Computed values

compound  symmetry  system  measured  functional  remark  result
CoCuAl2  P4/mmm  -  -  PBEsol  -  mean density of states in a window of roughly ±0.2 eV centred on EF 0.444 states/eV per atom; average vF 4.796 10⁵ m/s; spin polarisation in the vicinity of the Fermi level 2.75 %; maximum atom-resolved spin moment 0.349 μ_B
omega-phase titanium  -  (10-10) face, 5.1 Å film  -  RPBE  -  mean density of states in a window of roughly ±0.2 eV centred on EF 2.037 states/eV per atom
Al8P7Sb  Cm  -  -  SevenNet-0 (machine-learned potential)  -  speed of sound (shear waves, polycrystal) 3.509 km s⁻¹; elastic Debye temperature θD 419.8 K
TiIrBr6  C2/c  -  -  rev-vdW-DF2  -  ΔEf -1.0 eV/atom
LaRu2Al2B  P4/mmm  Co-on-Ru substitution (CoRu), 1 in 8  -  rev-vdW-DF2  doubtful: it includes the strain energy of another functional's geometry  substitution energy 0.5 eV
bcc indium  -  (1 1 0) face, 5.4 Å film  -  RPBE  doubtful  mean density of states in a window of roughly ±0.2 eV centred on EF 0.699 states/eV per atom
Na6SbBi  P-6m2  (11-20) face, 8.1 Å film  -  PBE  -  work function Φ 3.5 eV
indium monotelluride  R3m  nanosheet, 1 layer  -  r2SCAN  -  orientationally averaged effective hole mass (harmonic average) 3.077 m_0
Al3BiO6  R3  -  -  MACE-MPA-0 (machine-learned potential)  -  bulk elastic modulus 171 GPa
YSc2Al3N6  P2/m  -  -  PW91  doubtful: it includes the strain energy of another functional's geometry  formation energy referenced to the P2/m phases of YSc5N6 and YAl5N6 143 meV per atom
calcium chromite spinel  -  -  CaCr2O4 (Pmmn): volume = 11.79 Å³/atom (diffraction)  rigid-ion Morse (force field)  -  volume 12 A^3/atom
zinc germanate  I-42d  neutral vacancy on the Ge sublattice (VGe), 28-atom cell  -  HSE06@PBE  -  theoretical E_LUMO − E_HOMO 1.915 eV; total spin magnetic moment of the cell 4 μ_B; maximum atom-resolved spin moment 0.461 μ_B
GaInO3  R-3  (0001) face, 14.1 Å film  -  PBE  -  VBM depth below vacuum 6.3 eV
monoclinic AlGaO3  -  (1 0 0) face, 15.7 Å film  AlGaO3 (alloy, R-3c): band gap = 6.45 eV (film, XPS energy-loss onset)  HSE06@PBE  -  theoretical bandgap energy 4.2 eV
CsGaS2-mC16  C2/c  (100) surface, 10.7 Å film  -  PBE+D3(BJ)  -  EA 2.5 eV
cadmium metagermanate  R-3c  -  -  HSE06@PBE  -  theoretical bandgap energy 2.7 eV